Simulation summary

We ran PBEsol on Al2SiO5 (Cmcm) and found that its unit-cell parameter a is 3.552 angstrom, its length of lattice vector b is 9.206 angstrom, its c is 9.089 angstrom, its crystal density is 3.622 g/cm^3, its average distance from each atom to its closest neighbor is 1.782 angstrom and its average bond length from Si to its 6 closest atoms is 1.805 angstrom. As measured, Al2SiO5 (andalusite, Pnnm) has a density of 3.15 g/cm³ (printed as specific gravity).
We ran PBE on cadmium substituting for lithium in LiMgVO4 (lithium magnesium vanadium oxide) (Cmcm) (1-in-4 replacement) and found that its computed largest gap near EF is 2.899 eV and its computed energy of the lowest unoccupied state relative to the highest occupied state is 0.105 eV. In the lab, undoped LiMgVO4 (Cmcm) shows a band gap of 3.43 eV (powder, UV-Vis diffuse reflectance).
When neutral interstitial antimony in Ti2Na2Sb2O (I4/mmm) (35-atom simulation cell) is calculated with r2SCAN+rVV10, the electronic density of states near the Fermi level (within about 0.4 eV) is 0.401 states/eV per atom.
When the (100) surface of Y2ScInN4 (I4/mmm) (9.5 Å film) is calculated with PBE, the CBM depth below vacuum is 3.04 eV.
When PbGeCSi (P3m1) is calculated with PBEsol, the E_f is 0.62 eV per atom.
When a free-standing 2D crystal of ordered PtS0.5Se1.5 (P2/m) (2L) is calculated with r2SCAN+D3(BJ), the computed Eg^dir is 1.020 eV.
When a neutral magnesium vacancy in ordered Mg0.5Zn0.5O (Cmmm) (32-atom cell, chemical potentials of the pure elements) is calculated with SevenNet-l3i5+D3(BJ) (machine-learned potential), the E_f is 8.24 eV.
When L10 PtCo is calculated with PBEsol, the E_f is -0.07 eV per atom.
We ran PBE on ordered PtGe0.5Si0.5 (Pmc21) and found that its unit-cell parameter a is 3.700 angstrom, its length of lattice vector b is 6.083 angstrom, its c is 5.744 angstrom, its crystal density is 12.61 g/cm^3, its average distance from each atom to its closest neighbor is 2.449 angstrom and its average bond length from Pt to its 10 closest atoms is 2.739 angstrom.
We ran PBE+D3(BJ) on cadmium substituting for indium in ordered In0.25Ga0.75Se0.75S0.25 (P3m1) (+2% biaxial strain in the (0001) plane (indexed on the ordered cell), 1 in 4) (remark: doubtful) and found that its net spin magnetic moment per cell is 0.186 μB and its max. atomic spin moment ms is 0.011 μB.
We ran PBEsol on a (10-10)-oriented surface of Na-Ba-Bi compound NaBaBi (P-62m) (7.4 Å slab) and found that its surface energy γ is 0.56 J/m2.
When PbGe3SSeTe2 (Pmm2) is calculated with rev-vdW-DF2 (remark: doubtful: it includes the strain energy of another functional's geometry), the E_f is -0.28 eV per atom.
We ran rev-vdW-DF2 on a free-standing 2D crystal of CdMnCl4 (cadmium manganese chloride) (P2/m) (2L) and found that its max. atomic spin moment ms is 4.437 μB.
When the zircon-type ThSiO4 (110) surface (10.1 Å slab) is calculated with LDA, the CBM depth below vacuum is 3.19 eV.
We ran LDA on the (110) surface of rock-salt CaSe (Fm-3m) (8.3 Å film) and found that its computed energy band gap is 1.86 eV. In experiments on bulk CaSe (Fm-3m), the band gap is 3.85 eV.
We ran MS2 on a free-standing 2D crystal of HfSnSe4 (hafnium tin selenide) and found that its E_vac − EF is 5.94 eV.
When a free-standing 2D crystal of ordered PbS0.25Se0.5Te0.25 (Cm) (2L) is calculated with rev-vdW-DF2 (remark: doubtful), the ionization potential (IP) is 4.63 eV.
We ran r²SCAN on a free-standing 2D crystal of α-MoTe2 (1 layer thick) and found that its ionization potential (IP) is 4.99 eV. When MoTe2 (P63/mmc) is measured, the ionisation energy is 4.9 eV ((0001) face, photoemission).
We ran PBE on Ge5STe4 (Cm) and found that its unit-cell parameter a is 7.593 angstrom, its length of lattice vector b is 4.151 angstrom, its c is 16.97 angstrom, its crystal density is 5.661 g/cm^3, its average distance from each atom to its closest neighbor is 2.739 angstrom and its conventional-cell β is 96.62 degrees.
We ran AM05 on a neutral copper vacancy in Ag-Cu-Al compound AgCuAl (Imm2) (27-atom simulation cell) and found that its electronic density of states near the Fermi level (within about 0.4 eV) is 0.244 states/eV per atom.
When the (10-10) surface of R8 Ge (R-3) (6.4 Å film, hydrogen-capped) is calculated with RPBE, the CBM depth below vacuum is 3.62 eV.
We ran PET-OMAD-S (machine-learned potential) on WMoGe2Si2 (Cmmm) and found that its lowest optical-branch frequency at the BZ center (negative for an imaginary mode) is 166.3 cm^-1.
When a neutral germanium vacancy (site 5 of 7) in Ge7C (P-3m1) (48-atom simulation cell) is calculated with PBEsol, the average outward movement of the atoms coordinating the defect site is -0.473 angstrom and the largest displacement of a host atom is 0.510 angstrom.
When Pb substituting for Al in B20 PtAl (P213) (1 in 16) is calculated with PBE, the substitution energy is 3.27 eV.
When the (11-20) surface of ScZnAlO4 (R3m) (6.5 Å film) is calculated with LDA, the ionization potential (IP) is 5.61 eV.
We ran PBE on a (010)-oriented surface of VTaO4 (vanadium tantalum oxide) (Cmmm) (13.5 Å slab) and found that its surface energy γ is 0.48 J/m2.
We ran PBE on the Ni2YB2C (100) surface (I4/mmm) (7.1 Å slab) and found that its surface energy γ is 2.13 J/m2.
We ran LDA on a free-standing 2D crystal of PbZn3Si2Cl18 and found that its harmonic mean of the directional hole effective masses is 1.830 m0.
When a (0001)-oriented surface of Li-Hg compound LiHg3 (P63/mmc) (7.1 Å slab) is calculated with LDA, the average distance from each atom to its closest neighbor is 3.000 angstrom, the slab thickness between the outermost nuclei is 4.980 angstrom and the closest atom–atom distance is 2.933 angstrom.
When a (001)-oriented surface of Rb2CaH4 (rubidium calcium hydride) (I4/mmm) (21.9 Å slab) is calculated with r²SCAN, the CBM depth below vacuum is 0.60 eV.
When a (11-20)-oriented film of SbAs (slab thickness of about 10 Å) is calculated with LDA, the unit-cell parameter a is 4.189 angstrom, the length of lattice vector b is 5.816 angstrom, the average distance from each atom to its closest neighbor is 2.630 angstrom and the separation of the outermost nuclei along the surface normal is 7.824 angstrom.
When a (010)-oriented surface of YScN2 (yttrium scandium nitride) (C2/m) (6.6 Å slab) is calculated with LDA (remark: doubtful: it includes the strain energy of another functional's geometry), the surface energy γ is 2.53 J/m2.